First-principles data

## SnGeO4 (space group Pmn21), (010) biaxial strain, ε = -2%
WC results
calculated band gap: 0.96 eV

## CrBr3 (space group R-3), -1% uniaxial strain along [1-100]
rev-vdW-DF2 results
calculated band gap: 1.30 eV
measured: unstrained CrBr3 (R-3): optical gap = 1.48 eV (1.6 K, photoluminescence)

## MoTiC2 (space group P63mc), under an applied pressure of 6 GPa
PBE results
calculated band gap: 0.00 eV

## Ba2ZrTiO6 (space group P4/mmm)
WC results
calculated band gap: 2.18 eV
measured: Ba2ZrTiO6 (alloy, Pm-3m): band gap = 3.3 eV (diffuse reflectance)

## alpha-cristobalite silicon dioxide (space group P41212), (100) biaxial strain, ε = -1%
HSE06@PBE results
calculated band gap: 7.44 eV
measured: unstrained SiO2 (phase not stated): band gap = 9.2 eV

## Zr2Sn2SSe7, ultrathin sheet, +2.4% in-plane uniaxial strain perpendicular to the shortest lattice vector, other dimensions fixed
WC results
calculated band gap: 0.00 eV

## HInO2 (space group Pa-3)
HSE06@PBE results
calculated band gap: 3.27 eV
measured: HInO2 (phase not stated): band gap = 3.7 eV

## H2NiO2 (space group P3m1)
HSE06 results
remark: not the ground state
calculated band gap: 4.50 eV
measured: H2NiO2 (P-3m1): band gap = 3.5 eV (powder, UV-Vis diffuse reflectance edge)

## praseodymium cuprate (space group I4/mmm)
WC results
calculated band gap: 0.00 eV

## cadmium diarsenide (space group I4122), (001) biaxial strain, ε = +2%
PBEsol+D3(BJ) results
calculated band gap: 0.36 eV
measured: unstrained CdAs2 (I4122): band gap = 1.0 eV (approximate value, crystalline)

## SiC3 (space group P-4m2), +1.5% biaxial strain in the (001) plane
GW (G0W0@PBE) results
calculated band gap: 2.44 eV

## KCuTiN2 (space group P-4m2), (001) biaxial strain, ε = +1%
GW (G0W0@LDA) results
calculated band gap: 1.50 eV

## Si3GeSn2 (space group I-4m2), sheared by +6.75% between the [001] and [110] axes
PBEsol results
calculated band gap: 0.00 eV

## zirconium orthosilicate (space group P-4m2)
GW (G0W0@PBEsol) results
calculated band gap: 3.56 eV
measured: ZrSiO4 (phase not stated): band gap = 6.5 eV

## TiHfO4 (space group Pnc2)
HSEsol results
calculated band gap: 4.80 eV
measured: TiHfO4 (orthorhombic, Pbcn): optical gap = 3.42 eV (film, annealed, indirect allowed transition, XPS Hf:Ti 0.38:0.62, optical absorption)

## GaAlO3 (space group Cm), +1.5% axial strain in the [100] direction
PBE0@PBE results
calculated band gap: 5.46 eV
measured: GaAlO3 (alloy, R-3c): band gap = 6.45 eV (film, XPS energy-loss onset)

## Mg4SeTe3 (space group P-4m2)
HSE06@PBE results
calculated band gap: 2.99 eV

## gallium niobate (space group Cmmm)
GW (G0W0@LDA) results
calculated band gap: 3.07 eV

## ScInCd2Al2O8 (space group Pm), under an applied pressure of 12 GPa
HSE06+D3(BJ)-ATM results
calculated band gap: 2.88 eV

## ScYTa2O8 (space group C2)
HSE03 results
calculated band gap: 5.19 eV

## SrFe2TiO6 (space group R3)
PBEsol results
remark: doubtful
calculated band gap: 0.64 eV

## ZrSe2, sheet, on the lattice of SnSe2
LDA results
calculated band gap: 0.63 eV

## orthorhombic magnesium germanium nitride, (001) in-plane biaxial strain of +3%, no out-of-plane cell relaxation
PBEsol results
calculated band gap: 2.23 eV
measured: MgGeN2 (Pna21): band gap = 4.28 eV (film, optical transmittance)

## SnSi3Ge4 (space group Pmm2)
r2SCAN results
calculated band gap: 0.47 eV

## SnTe (space group F-43m)
PBEsol results
calculated band gap: 0.00 eV
measured: SnTe (NaCl type, Fm-3m): band gap = 0.3 eV

## brownmillerite Sr2In2O5 (space group Ima2)
HSE06@PBE results
calculated band gap: 2.29 eV

## CaPtGa (space group Pnma), uniaxial strain ∥ [100]: +2%, transverse dimensions constant
r2SCAN results
calculated band gap: 0.00 eV

## TiSiC2 (space group P3m1)
RPBE results
calculated band gap: 0.85 eV

## YSc2InN4 (space group Pmm2), (001) biaxial strain, ε = +1%
PBEsol results
calculated band gap: 0.67 eV

## PbSn4Te5 (space group I4/mmm), +2% axial strain in the [100] direction
PBE results
remark: doubtful: so small a gap may close between the k-points
calculated band gap: 0.04 eV

## wurtzite lithium bromide (space group P63mc)
PBE0 results
calculated band gap: 6.91 eV
measured: LiBr (Fm-3m): band gap = 7.6 eV

## Ga3InAlN5 (space group Cm), at the lattice parameters of Sc3InAlN5
PBE results
calculated band gap: 0.66 eV